Simulation summary

| crystal | symmetry | method | result | experiment |
|---|---|---|---|---|
| Rb<sub>2</sub>TlH<sub>3</sub>S<sub>3</sub> | Cm, monoclinic | a calculation of effective masses (r2SCAN on HSE06's structure, without spin-orbit coupling) | mean hole mass in r2SCAN 0.69 mₑ; density-of-states mass of the electrons 0.93 mₑ; electron mass in the lightest direction 0.33 mₑ; electron mass in the heaviest direction 17.54 mₑ; electrons' distance to the next band at their edge 1.17 eV; density-of-states mass of the holes 1.51 mₑ | - |
| CsHgCl3 | I4/mcm | r2SCAN+rVV10 | volume 30.1 Å³ per atom | CsHgCl3 (P21/c): volume = 31.11 Å³/atom (diffraction) |
| BeNF<sub>7</sub> | Cmc2<sub>1</sub>, orthorhombic | optB86b-vdW | density 2.33 g/cm³; energy above competing phases 23 meV/atom | - |
| LuScSe<sub>3</sub> | R-3, rhombohedral | optB88-vdW | density 5.89 g/cm³ | - |